First-principles data

At the r2SCAN meta-GGA level, rhombohedral Cu$_3$VSeS$_3$ (space group R3m) shows a cell length a of 7.750 Å, a unit-cell edge length c of 9.219 Å, a ρ of 4.330 g/cm3, a nearest-neighbor distance averaged over all atoms of 2.248 Å, a minimum first-shell distance around Cu of 2.273 Å and a maximum first-shell bond length around copper of 2.733 Å. According to DFT (PBE), 2H-copper indium oxide (biaxially strained by -0.8% in the (11$\bar{2}$0) plane) has a cell length a of 3.347 Å, a unit-cell edge length c of 11.59 Å, a ρ of 6.166 g/cm3, a nearest-neighbor distance averaged over all atoms of 1.931 Å, a minimum first-shell distance around O of 1.842 Å and a maximum first-shell bond length around oxygen of 1.842 Å. At the PET-OMAD-S (machine-learned potential) level, CuAu-ordered InGaSb$_2$ (space group P$\bar{4}$m2) shows a bulk elastic modulus of 42 GPa. According to SevenNet-l3i5 (machine-learned potential), trigonal CsTlSnF$_6$ (space group P3m1) has a volume of 21 Å³/atom. According to GW (G₀W₀@PBE), SnSiC2 (space group P63mc) has a calculated direct band gap of 3.003 eV. At the PW91 level, a sheet of ZrSSe (remark: doubtful) shows a valence band maximum below the vacuum level of 6.0 eV. At the SevenNet-0 (machine-learned potential) level, orthorhombic Fe$_2$SeTe (space group Pmmn) (uniaxial [001] strain of -2.4%) (remark: doubtful: it relaxed to a cell whose proportions differ from the given one's by over 8%) shows a volume of 17 Å³/atom. At the vdW-DF-cx level, hexagonal Be$_5$Zn (space group P6/mmm) shows a volume of 9 Å³/atom. According to DFT (PBEsol), Ga2PSb (space group P-4m2) has a volume of 24 Å³/atom. According to DFT (PBEsol), cubic TiRuTe (space group F$\bar{4}$3m) ((111) biaxial strain, ε$_∥$ = +4.5%, ε$_⊥$ = 0) has a hole effective mass m$_h$* harmonically averaged over directions of 0.574 m0, an elastic strain energy of 75.20 meV per atom and a mean in-plane stress (negative in compression) of 12.77 GPa. At the GW (G₀W₀@PBE) level, A-type Lu2O3 (space group P-3m1) (remark: doubtful: the result may have an error that comes from the set-up or the analysis) shows a calculated direct band gap of 4.198 eV. As measured, Lu2O3 (Ia-3) has a band gap of 5.79 eV (optical spectra). According to DFT (PBEsol), a sheet of IrMoSe$_4$ has a nearest-neighbor distance averaged over all atoms of 2.518 Å, a z$_{max}$ − z$_{min}$ of the atomic positions of 3.409 Å, a cell length a of 3.478 Å, a b-axis lattice constant of 5.710 Å and a mean distance between the Se site and its first-shell neighbors of 2.582 Å. According to DFT (PBE), monoclinic RuNiCu$_2$ (space group Cm) (biaxially strained by -1% in the (100) plane) has a maximum first-shell bond length around nickel of 2.663 Å and an ε$_{zz}$ (z normal to the (100) plane) of 0.748 %. According to DFT (PBE), cubic Sc$_3$InN$_4$ (space group P$\bar{4}$3m) has a lowest zone-centre optic mode frequency (negative when imaginary) of 155.9 1/cm. At the SevenNet-l3i5 (machine-learned potential) level, monoclinic rubidium tellurite (Rb$_2$TeO$_3$) (space group C2/m) shows a volume of 25 Å³/atom. Measurements on it find a volume of 22.73 Å³/atom (diffraction). At the DFT (PBEsol) level, tetragonal CZTSe (Cu$_2$ZnSnSe$_4$) (space group I$\bar{4}$2m) (uniaxial [001] strain of -2%) shows a mean ε$_{trans}$ of 0.808 %.